When GaAl3InBAs6 in #8 is calculated with DFT (PBEsol) (remark: doubtful: the gap is so narrow that the bands may be inverted), the average electron effective mass is 0.10 m0.
When LuAlSn in #187 is calculated with hybrid DFT (HSE06) (remark: doubtful), the average Fermi velocity is 6.208 10⁵ m/s.
When Ca2SiGeO6 in #26 is calculated with DFT (LDA), the average electron effective mass is 0.45 m0.
We ran DFT (PBEsol) on Ni2CuSn in I4/mmm and found that its E_form is -0.2 eV per atom.
We ran DFT (PBEsol) on Zr2MoWGe4Si4 in #21 and found that its atomic volume is 15 Å^3/atom.
We ran SCAN0 on NaKSe in #166 and found that its atomic volume is 34 Å^3/atom. When NaKSe (Pnma) is measured, the volume is 28.00 Å³/atom (diffraction).
When Ni3Ga2Al in P4/mmm is calculated with mBEEF, the atomic volume is 12 Å^3/atom.
We ran EV93 on ordered BeS0.5Se0.5 in #115 (at 8 GPa) and found that its calculated minimum direct energy gap is 3.095 eV.